compound  symmetry  case  method  remark  result  experiment
tetragonal Ru3WTi4  P4/mmm, tetragonal  -  MACE-MPA-0 (machine-learned potential)  -  lowest optical phonon at the zone centre (negative if imaginary) 69.77 cm⁻¹  -
orthorhombic ScY3Sr2O8  Pmn2_1, orthorhombic  -  DFT-PBEsol  -  static dielectric constant 20.7  -
trigonal InZn2Sb2  P-3m1, trigonal  -  OFR2  -  volume 24.3 Å³/atom  -
orthorhombic HZnOF  Pnma, orthorhombic  under +4.5% shear between [100] and [010]  DFT-r2SCAN  without LO-TO splitting  highest zone-center phonon frequency 3688 cm-1  -
cubic Fe5Ti  F-43m, cubic  under an applied pressure of 5 GPa  DFT-r2SCAN  doubtful  lattice constant a 6.678 Å; density 7.294 g/cm³; mean distance to the nearest neighbour 2.493 Å; mean distance from the Ti site to its 16 nearest neighbours 2.800 Å  -
hcp hafnium  P6_3/mmc, hexagonal  biaxial ε_∥ = +0.5%, (10-10) plane  PET-MAD-S 1.6 (machine-learned potential)  -  energy relative to the unstrained cell 0.634 meV/atom; mean in-plane stress, positive in tension 0.896 GPa  -
tetragonal Li2GeMoN4  I-4, tetragonal  biaxial ε_∥ = +2%, (001) plane  DD-RSH-CAM  -  computed smallest direct gap 3.520 eV  -
cubic perovskite barium ruthenate  Pm-3m, cubic  -  DFT (LDA)  -  computed band gap 0.00 eV  -
orthorhombic titanium aluminide  Cmcm, orthorhombic  -  DFT (LDA)  -  computed band gap 0.00 eV  TiAl (phase not stated): band gap 0 eV (metallic, no gap)
orthorhombic In2Fe  Fmmm, orthorhombic  -  DFT-PBEsol  not the ground state  computed band gap 0.00 eV  -
monoclinic HfSe2IBr  C2, monoclinic  -  r2SCAN+D3(BJ)-ATM  -  volume 30.5 Å³/atom  -
trigonal AlIn2P2As  P3m1, trigonal  biaxial ε_∥ = -1.5%, (0001) plane  DFT-PBEsol  without LO-TO splitting  highest zone-center phonon frequency 426 cm-1  -
alpha-cristobalite germanium dioxide  P4_12_12, tetragonal  biaxial ε_∥ = +2%, (110) plane  DFT (LDA)  -  energy relative to the unstrained cell 1.481 meV/atom; mean in-plane stress, positive in tension 0.807 GPa  -
orthorhombic GaHg3Ba2  Pmm2, orthorhombic  -  DFT-HSE06  -  bulk modulus 30 GPa  -
Cu3ZnAl2  P4/mmm  -  GAM  -  density of states within about 0.2 eV of the Fermi level 0.216 states/eV per atom; elastic constant C11 99.01 GPa; elastic constant C12 98.28 GPa; elastic constant C13 111.7 GPa; elastic constant C33 123.5 GPa; elastic constant C44 120.3 GPa  -
Na2TlInCl4  P2/m  on the lattice of Na2TlInBr4  DFT-r2SCAN  -  lowest optical phonon at the zone centre (negative if imaginary) -36.14 cm⁻¹; mean electronic relative permittivity 3.127; long-wavelength refractive index (mean over directions) 1.768  -
L12 Pt3Sn  Pm-3m  -  rMS-RPBEl  -  volume 16.1 Å³/atom  volume 16.00 Å³/atom (diffraction)
hexagonal InAuBa  P-6m2, hexagonal  -  DFT (LDA)  -  bulk modulus 48 GPa  -
trigonal Ta4CN  P-3m1, trigonal  -  DFT-PBEsol  -  lowest optical phonon at the zone centre (negative if imaginary) 70.77 cm⁻¹; resistivity from phonons at 300 K (in the basal plane) 18.50 μΩ cm; resistivity from phonons at 300 K (along c) 13.61 μΩ cm; electron-phonon coupling constant λ 0.437; electrons' mean free path at 300 K 7.438 nm  -
orthorhombic boron phosphide  Fmm2, orthorhombic  -  GW (G₀W₀@HSE06)  -  computed band gap 0.73 eV  BP (zinc blende, F-43m): band gap 2.0 eV
tetragonal AlKF2Cl2  P4/mmm, tetragonal  -  HSE03  -  mean electron effective mass 0.42 m_e  -
Ca3SrTa2O9  P63/m  -  DFT-PBEsol  -  elastic constant C33 126.0 GPa; elastic constant C44 41.14 GPa; highest zone-centre vibration of the computed cell 800.6 cm⁻¹; Poisson's ratio (Hill average) 0.303; longitudinal speed of sound in a polycrystal 5.425 km/s; transverse speed of sound in a polycrystal 2.885 km/s  -
ZrP  R3m  -  DFT (LDA)  -  density of states within about 0.2 eV of the Fermi level 0.245 states/eV per atom; mean Fermi velocity 3.544 10⁵ m/s; Drude plasma energy (mean over directions) 2.040 eV; Drude plasma energy (in the basal plane) 2.266 eV; Drude plasma energy (along c) 1.488 eV; resistivity times mean free path, ρλ (mean over directions) 44.02 10⁻¹⁶ Ω m²  -
TaVAl  Imma  -  WC  doubtful: it includes the strain energy of another functional's geometry  formation energy -0.19 eV/atom  -